hybrid DFT (HSE06) predicts that Ag5Au2 (space group I4/mmm) (+1% biaxial strain in the (100) plane) has an energy relative to the unstrained structure of 2.059 meV per atom and a mean biaxial stress (tension positive) of 1.844 GPa. PBEsol+SOC predicts that Fe₂AgGa₃ (space group P4/mmm) (spins alternating (100) planes) has a DOS within ~0.4 eV of EF of 0.850 states/eV per atom, a largest on-site spin moment of 0.482 μ_B, a maximum absolute local orbital moment of 0.040 μ_B and an energy difference E − E(FM start) of 5.86 meV per Fe atom. HSE06+D3 predicts that α-CF4 (space group C2/c) (at 2 GPa) (remark: doubtful: the pseudopotential, basis or grid may have caused an error) has a unit-cell edge length a of 8.120 Å, a cell parameter along the b axis of 4.050 Å, a lattice constant c of 7.874 Å, a ρ_calc of 2.577 g/cm3 and a (V − V0)/V0 of -14.19 %. Experiment gives CF4 (C2/c) a = 8.435, b = 4.32, c = 8.48 Å (diffraction, on the paper's own axes). SevenNet-l3i5+D3(BJ) (machine-learned potential) predicts that MgZn2O3 (space group P3m1) (+1.2% uniaxial strain along [11-20]) has a mean atomic volume of 12 A^3/atom. SevenNet-l3i5 (machine-learned potential) predicts that La4Rh4AlIn (space group C2/m) has a bulk modulus B of 81 GPa. TASK gives CaPb₂Se₃ (space group I4/mmm) (on the lattice of CaPb2S3) a theoretical minimum direct energy gap of 1.573 eV. GAM gives RaIrPtO₆ (space group P3̄1m) a theoretical energy gap of 0.0 eV. DFT (PBEsol) predicts that In3AsSb2 (space group P-3m1) has a DOS within ~0.4 eV of EF of 0.526 states/eV per atom. DFT (r2SCAN) gives TiSeS (space group P-4m2) a theoretical energy gap of 0.0 eV. DFT (PBEsol) predicts that TlSe-type In₀.₅Ga₀.₅Te has a mean atomic volume of 28 A^3/atom. r2SCAN+D3(BJ) gives C₁₅H₁₀O₂ (space group P1̄) a mean atomic volume of 9 A^3/atom. Measurements on it find a volume of 9.78 Å³/atom (296 K, diffraction). HSE12s predicts that C12H12P2S2 (space group P-1) (at 3 GPa) has a theoretical minimum direct energy gap of 2.626 eV and a directional harmonic mean hole mass ⟨1/mh*⟩⁻¹ of 1.267 m_e.